DFT results

Pb2SnTiO6 (lead tin titanium oxide) (space group Pmm2, orthorhombic) by GW (G0W0 from PBE) → theoretical Eg^dir 3.331 eV
B1 Li1 S2 (space group R3m, rhombohedral) by PW91 → theoretical Eg^dir 1.145 eV
Al2 As1 In2 Sb3 (space group Pmm2, orthorhombic) by HSE06 → theoretical Eg^dir 0.985 eV
alpha-quartz SiO2, +2.4% (0001) biaxial strain, out-of-plane dimension fixed by GGA-PBE → theoretical Eg^dir 5.793 eV [experiment: unstrained SiO2 (P42/mnm): optical gap = 8.75 eV (single crystal, 290 K, optical absorption threshold)]
C (space group Fd-3m, cubic), (001) biaxial strain, ε = +1% by GLLB-SC → theoretical Eg^dir 6.607 eV [experiment: unstrained C (diamond, Fd-3m): smallest direct gap = 7.3 eV (298 K)]
ordered Zr0.25Ti0.75O2 (space group P2/m, monoclinic), (010) biaxial strain, ε = -1% by LDA → theoretical Eg^dir 1.890 eV
w-BN (space group P6_3mc, hexagonal), (0001) biaxial strain, ε = -2.4% by GW (G0W0 from PBE) → theoretical Eg^dir 9.989 eV [experiment: BN (hexagonal (layered), P63/mmc): smallest direct gap = 6.42 eV (film, 300 K, photocurrent excitation spectroscopy)]
CsNaPb2Br6 (space group P4/mmm) by HSE06@PBE → theoretical Eg^dir 2.147 eV
LaYAl2O6 (lanthanum yttrium aluminum oxide) (space group I-42m, tetragonal), [100] axis strained uniaxially by -1.6% by HSE06@PBE → theoretical Eg^dir 5.353 eV
Bi1 S3 Sb1 (space group C2/m, monoclinic) by HSE06@PBE → theoretical Eg^dir 1.129 eV
I1 Li1 O6 Pb2 (space group Fm-3m, cubic), +3% (111) biaxial strain, out-of-plane dimension fixed by AM05 → theoretical Eg^dir 1.944 eV
cubic HfO2 (space group Fm-3m, cubic) by PBE0@PBE → theoretical Eg^dir 6.235 eV [experiment: HfO2 (monoclinic, P21/c): smallest direct gap = 5.61 eV (powder, 300 K, diffuse reflectance)]
ZnSnPbBr6 (zinc tin lead bromide) (space group P312, trigonal), external pressure of 8 GPa by HSE06@PBE → theoretical Eg^dir 1.329 eV
AuGaO2 (gold gallium oxide) (space group P6_3/mmc, hexagonal) by r²SCAN (remark: doubtful: the gap is so narrow that the bands may be crossed or inverted) → theoretical Eg^dir 1.839 eV
In2AlN3 (indium aluminum nitride) (space group P3m1, trigonal), (10-10) biaxial strain, ε = +1% by HSE06@PBE → theoretical Eg^dir 1.026 eV
Hf3SnO8 (hafnium tin oxide) (space group P-4m2, tetragonal) by r²SCAN → theoretical Eg^dir 3.333 eV
21R-SiC (space group R3m) by GGA-PBEsol → theoretical Eg^dir 2.848 eV [experiment: SiC (3C, F-43m): smallest direct gap = 6.0 eV (298 K)]
InGa3Te2Se2 (space group P3m1), -2.4% biaxial strain in the (0001) plane, other dimensions held by PBE+D3(BJ) → theoretical Eg^dir 0.687 eV
CuAgAl2Se4 (copper silver aluminum selenide) (space group I-4, tetragonal), (001) biaxial strain, ε = +1% by PBE0 → theoretical Eg^dir 2.832 eV
ordered Si0.5Ge0.5 (space group P3m1, trigonal), [0001] axis strained uniaxially by +1% by r²SCAN → theoretical Eg^dir 1.133 eV
O4 Si1 Zr1 (space group P2, monoclinic) by GGA-PBEsol → theoretical Eg^dir 4.619 eV
GeSiO4 (space group P-6m2), at 4 GPa by GGA-PBEsol → theoretical Eg^dir 4.196 eV
Ga2 In2 S1 Se3 (space group P3m1, trigonal), external pressure of 2 GPa by GW (G0W0 from PBE) → theoretical Eg^dir 1.367 eV
TiPtSi (titanium platinum silicide) (space group F-43m, cubic) by GW (G0W0 from PBE) → theoretical Eg^dir 2.305 eV